DFT results

When Co4Ta2O9 (P-3c1) is calculated with r2SCAN+U, the volume per atom is 10.9 A^3/atom. When Ni2SrGe (Pmmn) is calculated with r²SCAN, the volume per atom is 19.1 A^3/atom. When CdCuCs2Br5 (Cmc21) is calculated with r2SCAN+rVV10, the volume per atom is 34.5 A^3/atom. When YPt6Al (P4/mmm) is calculated with r²SCAN, the volume per atom is 16.0 A^3/atom. When Nb2Ru3Ge2 (R3m) is calculated with r²SCAN, the volume per atom is 15.8 A^3/atom. We ran r²SCAN on Zn5NiSc6 (Cmmm) and found that its volume per atom is 18.0 A^3/atom. We ran r²SCAN on AlZn4Ca2Ge3 (P-4m2) and found that its volume per atom is 18.9 A^3/atom. When Al3Zr2 (Fdd2) is calculated with r²SCAN, the volume per atom is 18.6 A^3/atom. We ran r²SCAN on AgCa (Cmcm) and found that its volume per atom is 26.8 A^3/atom. Experimentally, AgCa (Cmcm) has a volume of 27.05 Å³/atom (diffraction). We ran r²SCAN on YErO2Se (P3m1) and found that its volume per atom is 17.0 A^3/atom. We ran r2SCAN+U on CoCsF6 (C2/m) and found that its volume per atom is 17.2 A^3/atom. When C8H12Br2Se (C2/c) is calculated with r2SCAN+rVV10, the volume per atom is 10.4 A^3/atom. In experiments on it, the volume is 10.73 Å³/atom (100 K, diffraction). We ran r²SCAN on Ca2Rh4AgSb3 (P-4m2) and found that its volume per atom is 20.6 A^3/atom. When TaPuO6 (C2/m) is calculated with r2SCAN+U, the volume per atom is 14.6 A^3/atom. When C4H3N3 (Pc) is calculated with r2SCAN+rVV10, the volume per atom is 10.2 A^3/atom. In the lab, C4H3N3 (Pc) shows a volume of 10.74 Å³/atom (158 K, diffraction). When FeIr3 (C2/m) is calculated with r²SCAN, the volume per atom is 13.8 A^3/atom.